DFT results

With DFT (PBEsol), we obtain for Al2 Ru1 [I4/mmm, No. 139] (-0.75% (100) biaxial strain) a volume of 13.5 Å³ per atom. Calculations on C3H9ClPb [P21/m, No. 11] with r2SCAN+D3(BJ) yield a volume of 11.7 Å³ per atom. With DFT-LDA, we obtain for indium(II) telluride (InTe) [Fm-3m, No. 225] a volume of 28.5 Å³ per atom. In the lab, it shows a volume of 29.22 Å³/atom (diffraction). Calculations on ordered Mg3PdAl0.5Ga0.5 [Pmm2, No. 25] ([010] axis strained uniaxially by -1%) with HSE12s yield a volume of 19.1 Å³ per atom.